{"formula": "TiVCo2Si2", "sg": "Pmn21", "case": "(100) surface, 3.6 Å film", "xc": "DFT (LDA)", "average DOS within approximately ±0.2 eV of the Fermi level [states/eV per atom]": 1.133}
{"formula": "InGaAlN3", "sg": "#4", "xc": "rev-vdW-DF2", "average volume per atom [Å³/atom]": 12.6}
{"formula": "Mg2ZnO3", "sg": "#11", "xc": "DFT (LDA)", "shortest interatomic distance [Å]": 2.070}
{"formula": "Sn3SSe2", "sg": "P-3m1", "case": "(10-10) surface, 10.8 Å film", "xc": "MACE-MPA-0 (machine-learned potential)", "γ_surf [J/m²]": 0.20}
{"formula": "ordered Cs2Na0.5Li0.5GaCl6", "sg": "#160", "xc": "PBE+D3(BJ)", "electron band mass [m_0]": 0.79}
{"formula": "rhombohedral indium monoselenide", "case": "isolated sheet, 1L", "xc": "hybrid DFT (HSE06)", "VBM depth below vacuum [eV]": 6.51}
{"formula": "Zr2PtCu", "case": "(110) thin film, t ≈ 9 Å, outermost Cu atoms replaced with Li", "xc": "DFT-PBE", "average DOS within approximately ±0.2 eV of the Fermi level [states/eV per atom]": 1.252}
{"formula": "lanthanum yttrium oxide", "sg": "#164", "case": "(11-20) surface plane, 3.8 Å thick film", "xc": "hybrid DFT (HSE06)", "CBM depth below vacuum [eV]": 1.24}
{"formula": "Ga5AlAs6", "sg": "#156", "xc": "HSE06@PBE", "calculated widest band gap in the vicinity of the Fermi level [eV]": 1.336, "calculated energy of the lowest unoccupied state relative to the highest occupied state [eV]": 1.336}
{"formula": "ZrSnGeSiO8", "sg": "#6", "xc": "DFT-PBEsol", "E_f [eV/atom]": -2.36}
{"formula": "TiGeSi", "sg": "#43", "case": "point defect H_i (q = 0), 36-atom host supercell", "xc": "DFT-PBEsol", "largest displacement of a host atom [Å]": 0.161}
{"formula": "Ti4C3N", "sg": "R-3m", "case": "(11-20) surface, 7.6 Å film", "xc": "DFT-PBE", "average DOS within approximately ±0.2 eV of the Fermi level [states/eV per atom]": 0.334}
{"formula": "tantalum tetratelluride", "sg": "#124", "case": "(110) surface plane, 18.8 Å thick film", "xc": "HSEsol", "workfunction [eV]": 3.79}
{"formula": "rutile hafnia", "xc": "DFT-PBEsol", "average volume per atom [Å³/atom]": 12.5, "expt.": "HfO2 (P21/c): volume = 11.53 Å³/atom (diffraction)"}
{"formula": "Cd3SnTe4", "sg": "#123", "case": "point defect Sb_Sn, substituted fraction x = 1/4", "xc": "DFT-PBE", "remark": "doubtful", "average DOS within approximately ±0.4 eV of the Fermi level [states/eV per atom]": 0.216}
{"formula": "diamond cubic Si", "sg": "Fd-3m", "xc": "PW91", "average volume per atom [Å³/atom]": 20.5, "expt.": "volume = 20.02 Å³/atom (298 K, diffraction)"}
{"formula": "Zr", "sg": "Fm-3m", "case": "(001) surface, 4.5 Å film", "xc": "DFT-PBE", "mean nearest-neighbour (NN) spacing [Å]": 3.023, "film thickness measured between the outermost atomic centers [Å]": 2.003, "shortest interatomic distance [Å]": 3.023}
{"formula": "ordered Hf0.75Zr0.25N", "sg": "#65", "case": "+0.75% in-plane biaxial strain, (001)-oriented (pseudocubic {110})", "xc": "DFT-PBEsol", "lattice parameter a [Å]": 6.422, "b-axis length [Å]": 9.083, "unit-cell parameter c [Å]": 3.169}
{"formula": "Hg2GeSe4", "sg": "#5", "xc": "PBE0", "calculated energy band gap [eV]": 1.97, "expt.": "Hg2GeSe4 (I-4): optical gap = 1.17 eV (at an unstated temperature, by diffuse reflectance)"}
{"formula": "Ru2RhNiAl4", "sg": "#25", "case": "point defect v_Al (q = 0) (next to 6 Al, 2 Rh and 6 Ru), 32-atom host supercell", "xc": "DFT (r2SCAN)", "average DOS within approximately ±0.4 eV of the Fermi level [states/eV per atom]": 0.463}
{"formula": "Nb2CN", "sg": "#44", "case": "(100) surface plane, 7.5 Å thick film", "xc": "DFT-PBE", "mean nearest-neighbour (NN) spacing [Å]": 2.140, "film thickness measured between the outermost atomic centers [Å]": 5.797, "shortest interatomic distance [Å]": 2.019}
{"formula": "Ti2CN", "sg": "#166", "case": "(11-20) surface plane, 7.6 Å thick film", "xc": "DFT-PBE", "γ_surf [J/m²]": 3.11}
{"formula": "YScIn2N4", "sg": "#47", "case": "point defect Hf_Y, substituted fraction x = 1/4", "xc": "MACE-MPA-0 (machine-learned potential)", "substitution energy [eV]": -0.48}
{"formula": "rhombohedral perovskite cesium germanium triiodide", "case": "point defect v_Ge (q = 0), 45-atom host supercell", "xc": "r2SCAN+rVV10", "calculated widest band gap in the vicinity of the Fermi level [eV]": 1.798, "calculated energy of the lowest unoccupied state relative to the highest occupied state [eV]": 0.110, "expt.": "undoped CsGeI3 (R3m): band gap = 1.63 eV"}
{"formula": "ordered Cd0.5Hg0.5S0.5Te0.5", "sg": "#160", "xc": "PBEsol0", "calculated widest band gap in the vicinity of the Fermi level [eV]": 0.958, "calculated energy of the lowest unoccupied state relative to the highest occupied state [eV]": 0.958}
{"formula": "SrAuSi3", "sg": "I4mm", "xc": "DFT-PBE", "average DOS within approximately ±0.4 eV of the Fermi level [states/eV per atom]": 0.291}
{"formula": "InAlO3", "sg": "#161", "xc": "DFT-PBEsol", "reciprocal of the direction-averaged inverse hole effective mass [m_0]": 2.707, "isotropic shear modulus μ (Hill approximation) [GPa]": 101.8, "VRH-averaged elastic modulus E [GPa]": 257.1, "elastic stiffness c11 [GPa]": 375.9, "elastic stiffness c12 [GPa]": 155.3, "elastic stiffness c13 [GPa]": 92.35}
{"formula": "Pb4SnSe4Te", "sg": "#160", "case": "(11-20) surface plane, 4.3 Å thick film", "xc": "WC", "CBM depth below vacuum [eV]": 3.28}
{"formula": "LiNb2O5", "sg": "Pmmn", "case": "(010) surface, 18.2 Å film", "xc": "DFT (r2SCAN)", "workfunction [eV]": 3.11}
{"formula": "hafnium silicate", "sg": "#65", "case": "point defect v_Si (q = 0), 24-atom host supercell", "xc": "DFT-PBE", "average outward breathing displacement of the defect's nearest neighbours [Å]": 0.338, "largest displacement of a host atom [Å]": 0.519}
{"formula": "ordered AgCl0.5Br0.5", "sg": "#166", "case": "-1.5% in-plane biaxial strain, (0001)-oriented (pseudocubic {111})", "xc": "HSE06+D3(BJ)", "calculated widest band gap in the vicinity of the Fermi level [eV]": 2.162, "calculated energy of the lowest unoccupied state relative to the highest occupied state [eV]": 2.162}
{"formula": "YSc4N5", "sg": "#139", "case": "(110) surface plane, 9.1 Å thick film", "xc": "DFT-PBEsol", "average DOS within approximately ±0.2 eV of the Fermi level [states/eV per atom]": 0.017}